crystal & space group & system & method & remark & result & expt. \\
\hline
AgBiSTe & No. 129 & (100)-oriented surface, 4.7 Å thin film & r2SCAN+SOC & - & ionization energy 5.07 eV & - \\
A15 Nb$_3$Rh & - & $\mathrm{Ta_{Nb}}$ defect, 1 in every 24 substituted & N12 & doubtful: it includes the strain energy of another functional's geometry & substitution energy -0.03 eV & - \\
Sr$_2$PdIn$_2$ & - & (001) surface slab, slab thickness of about 11 Å, surface indexed in the ordered cell & HSE06 & - & work function 3.15 eV & - \\
Cs$_2$CaClI$_3$ & No. 71 & - & SevenNet-l3i5 (machine-learned potential) & without LO-TO splitting & top optical phonon 230 cm-1 & - \\
K2PtTe2 & Immm & - & GGA-PBEsol & doubtful & mean electron mass 0.37 m_e & - \\
In2Al3P4Sb & R3m & (11-20) surface, 8.2 Å film & r²SCAN & - & electron affinity 4.03 eV & - \\
MgTi4N5 & Immm & (010) surface, 4.2 Å film & HSE06 & - & density of states within about 0.2 eV of the Fermi level 0.216 states/eV per atom & - \\
Y5Rh2Pd & Fmmm & neutral Pd vacancy, 32-atom cell & GGA-PBEsol & doubtful: it relaxed to a cell whose proportions differ from the given one's by over 8% & density of states within about 0.4 eV of the Fermi level 0.900 states/eV per atom & - \\
Fe4CoAl2 & R-3m & - & GGA-PBEsol & - & elastic constant C13 78.81 GPa; elastic constant C33 379.7 GPa; elastic constant C44 84.11 GPa; largest spin moment on one atom 2.085 μB; Poisson's ratio (Hill average) 0.274; longitudinal speed of sound in a polycrystal 6.564 km/s & - \\
trigonal Cs2UI6 & P-3m1, #164 & (10-10) face, film 7.1 angstroms in thickness & GGA-PBEsol & - & mean distance to the nearest neighbour 3.161 Å; distance between the film's outermost nuclei 4.697 Å; shortest distance between two atoms 2.949 Å & - \\
1T-VS$_2$ & - & $\mathrm{Al_{V}}$ defect, 1 in every 9 substituted & r2SCAN+D3(BJ) & - & lattice constant a 3.258 Å; lattice constant c 5.710 Å; mean distance from the doped site to its 6 nearest neighbours 2.355 Å; change in volume per atom 0.881 % & - \\
Bi$_4$As$_2$Se$_3$ & No. 164 & $\mathrm{Sn_{As}}$ defect, 1 in every 8 substituted & rev-vdW-DF2 & - & substitution energy 0.95 eV & - \\
Mg$_2$MnIr$_5$B$_2$ & No. 127 & neutral $\mathrm{Ir_{Mn}}$ defect, simulation box of 40 atoms & GGA-PBEsol & not the ground state & density of states within about 0.4 eV of the Fermi level 0.411 states/eV per atom; spin polarisation near the Fermi level 33.63 %; net spin moment of the cell 7.593 μB; largest spin moment on one atom 2.922 μB & - \\
CaRuO$_3$ & No. 182 & - & N12 & - & volume 13.1 Å³/atom & CaRuO3 (Pnma): volume = 11.29 Å³/atom (diffraction) \\
CuAuO$_2$ & No. 194 & - & HISS & - & net moment 0.49 μB/atom & - \\
Mg$_2$CdS$_2$Se & No. 36 & - & HSE06 & - & energy of formation -1.26 eV/atom & - \\
CaAl$_3$Ge & No. 1 & - & GAM & - & density of states within about 0.4 eV of the Fermi level 0.410 states/eV per atom & - \\
La$_2$RuIr$_3$ & No. 194 & (10-10)-oriented surface, 4.7 Å thin film & GGA-PBEsol & - & density of states within about 0.2 eV of the Fermi level 1.208 states/eV per atom & - \\
BaMgAsH & No. 129 & neutral $\mathrm{V_{As}}$ defect, simulation box of 32 atoms & r²SCAN & - & calculated widest gap near the Fermi level 0.799 eV; calculated gap between filled and empty levels 0.000 eV & - \\
In$_2$Ga$_2$PSb$_3$ & No. 156 & (11-20)-oriented surface, 4.3 Å thin film & HISS+SOC & - & calculated band gap 2.11 eV & - \\
Ti$_3$Ir$_2$Ge$_3$ & No. 189 & $\mathrm{Ga_{Ge}}$ defect, 1 in every 9 substituted & GGA-PBEsol & - & substitution energy 0.13 eV & - \\
Ti$_4$GeSi & No. 124 & neutral $\mathrm{V_{Ti}}$ defect, simulation box of 24 atoms & GGA-PBEsol & - & density of states within about 0.4 eV of the Fermi level 0.890 states/eV per atom & - \\
Ba$_2$Ta$_{15}$O$_{32}$ & No. 148 & - & GGA-PBEsol & - & elastic constant C33 189.8 GPa; elastic constant C44 72.35 GPa; Poisson's ratio (Hill average) 0.275; longitudinal speed of sound in a polycrystal 4.968 km/s; transverse speed of sound in a polycrystal 2.770 km/s; elastic Debye temperature 394.5 K & - \\
Zr8N2O3 & C2/m & (110) surface, 5.5 Å film & HSE06 & - & work function 3.16 eV & - \\